Calculated properties

Sn₂K₂S₅ (space group C2/c), lattice parameters and atomic positions from r2SCAN+rVV10 by G0W0@r²SCAN, plus r²SCAN's shift by spin-orbit coupling -> theoretical energy band gap 2.8 eV; vs experiment: band gap = 2.36 eV (monoclinic)
roquesite (InCuS₂) by SCAN -> theoretical energy band gap 0.3 eV; vs experiment: band gap = 1.53 eV (chalcopyrite, 300 K)
Zn₂MoO₇Te (space group P2₁) by r²SCAN0 -> theoretical energy band gap 6.0 eV
K2S (space group Fm-3m) by HSE06+D3 -> theoretical energy band gap 3.5 eV
Ga₂Na₂GeS₆ (space group Fdd2) by HSE06 -> theoretical energy band gap 3.9 eV; vs experiment: band gap = 3.29 eV (orthorhombic)
W₂BiEuO₉ (space group Pnma) by B3LYP -> theoretical energy band gap 2.7 eV
defect chalcopyrite In₂HgTe₄, lattice parameters and atomic positions from r2SCAN+rVV10 by QSGW with the vertex -> theoretical energy band gap 1.5 eV; vs experiment: band gap = 0.86 eV
m-ZrLi₂O₃ by r2SCAN -> theoretical energy band gap 4.5 eV; vs experiment: smallest direct gap = 5.5 eV (powder, UV-vis diffuse reflectance)
Cd₄P₂I₃ (space group Pbca), lattice parameters and atomic positions from r2SCAN+rVV10 by CAM-B3LYP -> theoretical energy band gap 4.9 eV
IrSe₂ (space group Pnma), geometry optimized with r2SCAN by HISS -> theoretical energy band gap 1.0 eV; vs experiment: optical gap = 1.0 eV (300 K, direct, approximate)
CsNbB2O6 (space group Pmn21), on the r2SCAN structure by G0W0@r²SCAN -> theoretical energy band gap 5.8 eV
T′-phase CuNd₂O₄, geometry: r2SCAN+U by LC-ωPBE (remark: 4f levels left out) -> theoretical energy band gap 7.2 eV
cubic RbBH₄ (space group F4̄3m) by HSEsol -> theoretical energy band gap 7.2 eV
wolframite WNiO₄ by PBE+U -> theoretical energy band gap 3.2 eV; vs experiment: band gap = 2.97 eV (wolframite)
Mn₂BaP₂ (space group I4/mmm) by r²SCAN0 -> theoretical energy band gap 2.0 eV
InSb₂S₄Cl (space group C2/m), lattice parameters and atomic positions from r2SCAN+rVV10 by G0W0@HSE06 -> theoretical energy band gap 2.5 eV; vs experiment: band gap = 1.8 eV (UV-vis diffuse reflectance)
Hg3AsS4Br (space group P63mc) by BEEF-vdW -> theoretical energy band gap 1.5 eV; vs experiment: optical gap = 2.43 eV (taken as an indirect gap, at room temperature, from a Tauc plot of absorption, on a single crystal)
Ba3Zr2S7 (space group P42/mnm) by B3LYP -> theoretical energy band gap 2.1 eV; vs experiment: band gap = 1.28 eV (single crystal, 295 K, photoluminescence peak)
hexagonal MnHoO₃ (space group P6₃cm) by vdW-DF3-opt2 (remark: 4f levels left out) -> theoretical energy band gap 0.6 eV; vs experiment: optical gap = 1.35 eV (powder, absorption edge)
LiBa4Ga5Se12 (space group P-421c) by RPBE -> theoretical energy band gap 1.8 eV
tetragonal BiOBr by vdW-DF2 -> theoretical energy band gap 2.1 eV; vs experiment: band gap = 2.6 eV (approximate value)
BiPS4 (space group Ibca), on the r2SCAN+rVV10 structure by HSE06 -> theoretical energy band gap 2.3 eV
spinel Cr₂ZnSe₄ by MS2 -> theoretical energy band gap 0.5 eV; vs experiment: optical gap = 1.3 eV (spinel, 298 K)
rock salt EuS by PBEsol -> theoretical energy band gap 0.0 eV; vs experiment: band gap = 1.65 eV (rocksalt, 298 K)